In the lab, NaSb (P21/c) shows a = 6.8, b = 6.34, c = 12.48 Å (experimental cell quoted from Crystal Structures 1, on the paper's own axes). According to r²SCAN0, NaSb (P21/c) has a unit-cell parameter a of 6.786 Å, a b-axis lattice constant of 6.298 Å, a c-axis length of 12.450 Å and an angle between the a and c axes of 117.49 degrees.
In the lab, LaCuOS (P4/nmm) shows a band gap of 3.1 eV (ZrCuSiAs type, direct). At the PBE0 level, tetragonal LaCuOS (P4/nmm, no. 129) (on the r2SCAN structure) shows a computed direct band gap of 3.60 eV.